compound  symmetry  case  functional  volume [Å³ per atom]  measured
tetragonal Pb2SnTiO6  P4mm, #99  -  WC  13.1  -
L12 La3In  -  -  PBE  32.7  volume = 32.88 Å³/atom (diffraction)
zincblende CdS  F-43m, #216  under uniaxial strain of +2% in the [111] direction  AM05  25.5  unstrained CdS (F-43m): volume = 24.81 Å³/atom (diffraction)
orthorhombic Sn3SiGe2  Imm2, #44  -2% isotropic strain within the (001) plane  PBE  28.7  -